First-principles data

We ran RPBE on tetragonal Zr2Cu (remark: the lattice has imaginary phonons at 295 K in one or more functionals) and found that its a-axis length is 3.257 Å and its c lattice constant is 11.312 Å. In the lab, it shows a = 3.227, c = 11.206 Å (C11b).

When Ba-substituted perovskite SrTiO3 (6 Ba on Sr sites per 8 formula units) (single SQS, zero stress, space group Cm, pseudocubic a ≤ b ≤ c) is calculated with DFT (PBEsol) (remark: not checked against measurements), the cell length a is 3.962 Å, the unit-cell edge length b is 3.967 Å, the c lattice parameter is 3.967 Å, the unit-cell volume per formula unit (V/Z) is 62.35 Å3, the average inter-octahedral bond angle at the shared anions is 173.1 degrees and the maximum lattice angle deviation from 90° is 0.1 degrees.

When W2CoB2 (space group Immm) is calculated with DFT (PBEsol), the a-axis length is 3.1613 Å, the cell parameter along the b axis is 4.5263 Å and the c lattice constant is 7.0481 Å. Experimentally, W2CoB2 (Immm) has a = 3.177 Å (quoted experimental cell, on the paper's own axes).

We ran r2SCAN meta-GGA on Al0.833Ag0.167 (fcc, random solid solution) and found that its a-axis lattice constant is 4.020 Å, its average Ag-Ag bond length is 2.918 Å, its mean d(Ag-Al) is 2.837 Å and its average Al-Al bond length is 2.842 Å.

We ran r2SCAN+rVV10 on Lu-substituted AlN in the layered hexagonal phase, kept flat, with Lu at 8.33% cation-site occupancy (epitaxial constraint: wurtzite-phase (0001), biaxial strain +3%, single quasirandom configuration, Al44Lu4N48) (remark: not checked against measurements) and found that its a-axis lattice parameter is 3.251 Å and its c-axis lattice constant is 4.326 Å.

When ScGe (space group Cmcm) (lattice parameters ordered b > a > c) is calculated with RPBE, the a-axis length is 4.066 Å, the cell parameter along the b axis is 10.226 Å and the c lattice constant is 3.820 Å. As measured, it has a = 4.007, b = 10.06, c = 3.762 Å (powder, diffraction, on the paper's own axes).

We ran r2SCAN meta-GGA on wurtzite Al0.83Sc0.17N with In on 16.7% of the cation sites (stress-free, one quasi-random Al32Sc8In8N48 cell) (remark: not checked against measurements) and found that its a-axis lattice parameter is 3.248 Å and its c-axis lattice constant is 5.154 Å.

We ran r2SCAN meta-GGA on Li2BaMg2Ge2 (space group R-3m) and found that its hexagonal lattice constant a is 4.593 Å and its hexagonal lattice constant c is 26.230 Å.

When (Zn, Hf)-codoped GaN in the rocksalt structure (4.17% and 4.17% of cation sites, respectively) (σ = 0, single SQS configuration, Ga44Zn2Hf2N48) is calculated with r2SCAN meta-GGA (remark: not checked against measurements), the a-axis lattice parameter is 4.243 Å.

We ran DFT-LDA on o-HfO2 (Pca2₁, polar) ((011) epitaxial film, in-plane biaxial strain 0%) (remark: not checked against measurements) and found that its a-axis lattice parameter is 5.182 Å, its cell parameter b is 4.977 Å and its c-axis lattice constant is 4.997 Å.

When cubic Laves phase NbBe2 is calculated with r2SCAN meta-GGA, the a-axis length is 6.528 Å. Measurements on it find a = 6.535 Å (MgCu2 type).

When wurtzite-type Al0.75Sc0.25N doped with hafnium on 4.17% of the cation sites and carbon on 4.17% of the anion sites (σ = 0, single SQS configuration, Al34Sc12Hf2C2N46) is calculated with DFT-LDA (remark: not checked against measurements), the a-axis lattice parameter is 3.239 Å and the c-axis lattice constant is 4.912 Å.